Calculated properties

Ga3As2Sb (P3m1, No. 156) was studied in DFT-PBEsol, where its a equals 4.102 Å, its cell length c equals 20.28 Å, its density equals 5.403 g/cc and its mean NN distance equals 2.495 Å. Within DFT (LDA), SnPbSTe (Pmm2, No. 25) (+1% isotropic strain within the (001) plane) is found to have an a of 4.303 Å, a unit-cell parameter b of 6.130 Å, a cell length c of 4.472 Å, a density of 6.836 g/cc, a mean NN distance of 2.900 Å and a minimum first-shell distance around S of 2.727 Å. A sheet of InS (+4.5% uniaxial strain along a shortest lattice vector) was studied in WC, where its EA equals 4.69 eV. An atomically thin sheet of BiBr3 was studied in LAK, where its EA equals 4.16 eV. Within DFT-r2SCAN, HfSrSb2Te2 (P4mm, No. 99) is found to have a minimum optical phonon frequency ω_min at the Γ point (imaginary modes negative) of 47.00 cm-1. HfMoN2 (P-3m1) was studied in PET-OMat-S (machine-learned potential), where its bulk elastic modulus equals 273 GPa. ordered W0.5Mo0.5Se1.75Te0.25 (Cm, No. 8) (+1.5% isotropic strain within the (100) plane) was studied in GFN1-xTB (tight binding) (remark: doubtful: it relaxed to a cell whose proportions differ from the given one's by over 8%), where its volume equals 19.8 Å3/atom. FeNi3 (C2/m, No. 12) (+0.5% isotropic strain within the (001) plane) was studied in revPBE, where its volume equals 11.4 Å3/atom. Measurements on unstrained FeNi3 (Pm-3m) find a volume of 11.14 Å³/atom (diffraction). Within DFT-PBEsol, NbScSi2 (Pmn2_1, No. 31) (+1.2% isotropic strain within the (010) plane) is found to have a volume of 16.4 Å3/atom. L10 CuNi (-0.8% isotropic strain within the (001) plane) was studied in DFT-PBEsol, where its a equals 2.447 Å, its cell length c equals 3.586 Å, its density equals 9.452 g/cc, its mean NN distance equals 2.447 Å, its minimum first-shell distance around Ni equals 2.447 Å and its maximum first-shell Ni–neighbour separation r_max equals 2.492 Å. Within DFT-PBEsol, Hf2Ti3SiCN3 (Imm2) (on the lattice of Hf2Zr3SiCN3) is found to have a density of electronic states g(E) within roughly 0.2 eV on either side of the Fermi level of 0.382 states/eV per atom. Ta3N5 (Cmcm, No. 63) (-2% isotropic strain within the (001) plane) was studied in PET-MAD-S 1.6+D3(BJ) (machine-learned potential), where its volume equals 12.4 Å3/atom. When unstrained Ta3N5 (Cmcm) is measured, the volume is 12.73 Å³/atom (diffraction). GaAl3As3Sb (Cm) (+4.5% shear strain between [001] and [010]) was studied in HSE06@PBE, where its calculated minimum direct band gap equals 1.638 eV. ordered Sn0.25Si0.75C (P-43m, No. 215) (uniaxial ε_[111] = +1.6%, ε_⊥ = 0) was studied in DFT-r2SCAN, where its static dielectric constant κ equals 11.1. Within GLLB-SC, a sheet of Pt4Tl2Bi3I3 is found to have a calculated minimum direct band gap of 2.037 eV. α-GeTe (+1.5% biaxial strain parallel to (0001), zero out-of-plane strain) was studied in revPBE, where its electron effective mass m* equals 0.28 m0. Within GFN1-xTB (tight binding), alpha-Si3N4 (P31c) (-1.6% biaxial strain in the (10-10) plane) is found to have an E_strained − E_unstrained of 6.473 meV/atom and a mean biaxial stress (tension positive) of -5.735 GPa. Within HSE06@PBE, hexagonal LaCl3 (+1.2% isotropic strain within the (0001) plane) is found to have a calculated minimum direct band gap of 6.487 eV. As measured, unstrained LaCl3 (P63/m) has a band gap of 7.0 eV. GaB5P6 (Cm, No. 8) (-0.75% isotropic strain within the (001) plane) was studied in GFN1-xTB (tight binding), where its volume equals 13.5 Å3/atom. ordered Ta0.4Nb0.6C (R-3m, No. 166) (-1% isotropic strain within the (0001) plane) was studied in PET-OMat-S (machine-learned potential), where its volume equals 11.2 Å3/atom. Within PBE0@PBE, SnO2 (P6_3mc, No. 186) (+4.5% biaxial strain parallel to (0001), zero out-of-plane strain) is found to have a calculated minimum direct band gap of 3.015 eV. Experiment gives unstrained SnO2 (P42/mnm) a band gap of 3.6 eV (300 K, optical). HfSi5C6 (P3m1, No. 156) was studied in SCAN, where its orientationally averaged effective hole mass (harmonic average) equals 0.739 m0. NiCoC2O6 (R-3, No. 148) (-0.8% isotropic strain within the (10-10) plane) was studied in PET-OMat-S (machine-learned potential), where its E_strained − E_unstrained equals 0.911 meV/atom and its mean biaxial stress (tension positive) equals -1.922 GPa. SbAlPAs (R3m, No. 160) was studied in DFT-r2SCAN, where its volume equals 26.8 Å3/atom. ordered YScAl0.5In0.5As3 (P2/m, No. 10) was studied in DFT-r2SCAN, where its density equals 5.365 g/cc, its mean NN distance equals 2.782 Å, its a equals 6.882 Å, its unit-cell parameter b equals 3.979 Å, its cell length c equals 9.709 Å and its conventional-cell β equals 90.07 °. cubic perovskite CdCsCl3 (+3% biaxial strain parallel to (001), zero out-of-plane strain) was studied in DFT-PBE, where its calculated band gap E_g equals 1.57 eV. Experimentally, unstrained CdCsCl3 (P63/mmc) has an optical gap of 4.75 eV (optical absorption). Within DFT-PBEsol, ZnMg2O3 (P-3m1, No. 164) (+3% biaxial strain parallel to (0001), zero out-of-plane strain) is found to have a mean NN distance of 2.150 Å, a minimum first-shell distance around Mg of 2.141 Å and a maximum first-shell Mg–neighbour separation r_max of 2.159 Å. Within DFT-PBEsol, MoTiZr2N4 (I-4m2, No. 119) (+2% isotropic strain within the (001) plane) is found to have a volume of 11.1 Å3/atom. Within DFT-r2SCAN, Ru2BiRbO6 (P4/mmm, No. 123) (lattice fixed to that of KBiRu2O6) is found to have a mean NN distance of 2.098 Å and a Rb-site bond length averaged over the 12 nearest neighbours of 2.908 Å. GaNiBO4 (Pnma, No. 62) was studied in PBE+U, where its a equals 9.983 Å, its unit-cell parameter b equals 5.878 Å and its cell length c equals 4.460 Å. TaZr2HfSi4 (Pmm2, No. 25) was studied in PET-OMat-S (machine-learned potential) (remark: without LO-TO splitting), where its maximum zone-center phonon frequency (no LO-TO splitting) equals 372 cm-1. Within DFT-PBEsol, Sn3TiS8 (R-3m, No. 166) (+1.5% isotropic strain within the (0001) plane) is found to have an a of 7.434 Å, a cell length c of 17.09 Å, a density of 4.022 g/cc, a mean NN distance of 2.501 Å, a minimum first-shell distance around Sn of 2.575 Å and a maximum first-shell Sn–neighbour separation r_max of 2.585 Å.